Calculated properties

Formula	Space group	Case	Theory	Remark	Result	lab value
Pb3SiCl2	C2/m	-	LDA	-	DOS near EF (about ±0.4 eV) 0.229 states/eV per atom; highest Γ-point phonon frequency of the simulation cell 305.9 cm⁻¹	-
La2Ni2Ga	Immm, #71	using the Y2Ni2Ga cell parameters	MVS	-	DOS near EF (about ±0.2 eV) 0.671 states/eV per atom	-
Ba2TlInBr5Cl	P1, #1	-	PBEsol	without LO-TO splitting	highest optical phonon frequency at Γ 179 cm⁻¹	-
LuGeTe3	P-31m, #162	-	rev-vdW-DF2	-	hole effective mass mh* harmonically averaged over directions 0.244 m_0; Hill shear modulus 14.39 GPa; isotropic Young's modulus in the Voigt–Reuss–Hill (VRH) scheme 36.13 GPa; C11 63.04 GPa; C12 20.98 GPa	-
Lu3AlC2F4	Cm, #8	-	r2SCAN	doubtful: two programs disagree under PBEsol	mass per unit volume 8.166 g/cm^3; cell length a 14.10 Å; ⟨d⟩ from the Al site to its 6 NNs 2.312 Å	-
Sc3NbN4	Cmmm, #65	-	r2SCAN+SOC	doubtful: it includes the strain energy of another functional's geometry	formation energy from the elements -2.0 eV atom⁻¹	-
Ga2Al2P3Sb	R3m, #160	using the Ga2Al2P3As cell parameters	rev-vdW-DF2	-	DOS near EF (about ±0.2 eV) 0.031 states/eV per atom	-
Au2Cu2SnIn	I4mm, #107	-	MACE-MPA-0 (machine-learned potential)	-	V/N 19 Å³/atom	-
Rb4HClBr2	P2/m, #10	-	SevenNet-0 (machine-learned potential)	-	minimum optical phonon frequency ω_min at the Γ point (imaginary modes negative) 35.23 cm⁻¹	-
monoclinic gallium sesquioxide	-	+1.5% (010) biaxial strain	GFN1-xTB (tight binding)	-	V/N 11 Å³/atom	unstrained Ga2O3 (C2/m): volume 10.44 Å³/atom (273 K, diffraction)
GdNbO4	I41/amd	-	PBE0	-	minimum optical phonon frequency ω_min at the Γ point (imaginary modes negative) 93.53 cm⁻¹	-
copper(I) tetrathiophosphate	P-43m, #215	-	PET-MAD-S 1.6 (machine-learned potential)	-	Hill shear modulus 34.68 GPa; isotropic Young's modulus in the Voigt–Reuss–Hill (VRH) scheme 91.33 GPa; C11 111.1 GPa; C12 68.93 GPa; C44 48.42 GPa; VRH Poisson's ratio 0.317	-
TiAuGa	F-43m, #216	using the HfAuGa cell parameters	GW (G₀W₀@r2SCAN)	-	calculated minimum direct band gap 1.398 eV	-
BaSr2Mg	P4mm, #99	-	WC	-	DOS near EF (about ±0.2 eV) 1.118 states/eV per atom; ⟨vF⟩ 2.567 10⁵ m/s	-
TlO3Cl	R3m	-	LDA	without LO-TO splitting	highest optical phonon frequency at Γ 920 cm⁻¹	-
tetragonal CsAgCl2	-	-	r2SCAN	-	formation energy from the elements -1.5 eV atom⁻¹	-